[DFT-r2SCAN] intermetallic Fe4Ni15Ir (P4/mmm): mean Bader atomic volume of iron = 10.2 Å³, mean Bader atomic volume of nickel = 10.9 Å³, mean Bader atomic volume of iridium = 16.0 Å³
[r²SCAN+rVV10] Fr2Ca3I8 (francium calcium iodide) (C2/m): distance to the convex hull = 51 meV/atom, ρ_calc = 4.03 g/cc, heat of formation with spin-orbit effects included = -1.768 eV atom⁻¹
[DFT-r2SCAN] K2EuWO4(PO4) (Ibca): mean atomic volume = 16.4 Å3/atom; vs observed: volume = 16.31 Å³/atom (293 K, diffraction)
[DFT-r2SCAN] intermetallic LaFe4Al (Cmmm): mean Bader charge on lanthanum atoms = 1.35 e, mean Bader charge on iron atoms = -0.48 e, mean Bader charge on aluminum atoms = 0.57 e
[r²SCAN+U] Li4PbFeO6 (lithium lead iron oxide) (C2): distance to the convex hull = 36 meV/atom, ρ_calc = 5.48 g/cc, heat of formation with spin-orbit effects included = -1.703 eV atom⁻¹
[DFT-r2SCAN] ScMn6Si6 (scandium manganese silicide) (P6/mmm): Sc-3d N(E_F) per eV per Sc atom = 0.20, Mn-3d N(E_F) per eV per Mn atom = 0.32, Si-3p N(E_F) per eV per Si atom = 0.070
[DFT-HSE06] CdMnO2Cl (P21/m): magnitude of the largest Mn magnetic moment within atomic spheres = 3.21 Bohr magnetons
[DFT-HSE06] RuSbP (Pmn21): computed minimum direct band gap = 1.31 eV, computed electronic band gap E_g with SOC included = 0.61 eV, computed lowest direct energy gap with spin–orbit effects = 1.28 eV
[r²SCAN+rVV10] GaAl2Te3 (gallium aluminum telluride) (C2/m): mean Bader charge on gallium atoms = 0.03 e, mean Bader charge on tellurium atoms = -1.08 e
[DFT-r2SCAN] intermetallic ZrAgSn (Pnma): L* (CIELAB colour) = 74, redness (a*) = 0.00, b* = -1, colour coordinate C* (CIELAB) = 1
[DFT-r2SCAN] GaCrV3Se8 (gallium chromium vanadium selenide) (R3m): B/G ratio = 1.75, speed of sound (longitudinal) = 4.44 km/s, v_t = 2.53 km/s, average sound velocity = 2.81 km/s, Debye temperature (Θ_D) = 302 K, minimum lattice thermal conductivity = 0.69 W/m-K
[DFT-r2SCAN] PdPtSb (Pnma): Pd-4d N(E_F) per eV per Pd atom = 0.33, Pt-5d N(E_F) per eV per Pt atom = 0.34, Sb-5s N(E_F) per eV per Sb atom = 0.083, Sb-5p N(E_F) per eV per Sb atom = 0.48
[GW (G0W0@r²SCAN)] MgB2C2 (Cmce): computed bandgap energy = 2.02 eV
[r²SCAN shifted to the HSE06 gap with spin–orbit coupling] Rb2LaBiTe4 (rubidium lanthanum bismuth telluride) (P2/m): n(0) = 2.89, optical permittivity ε_opt = 8.32, refractive index at 589 nm = 3.85, long-wavelength Δn = 0.374, birefringence (λ = 589 nm) = 1.077, direct absorption onset at α = 1 μm⁻¹ = 1.68 eV
[r²SCAN with spin–orbit coupling] Cs2CaTe2 (Ibam): electronic band gap at the r2SCAN+SOC level = 2.76 eV
[DFT-HSE06] FeAlO3 (iron aluminum oxide) (R-3): computed minimum direct band gap = 3.53 eV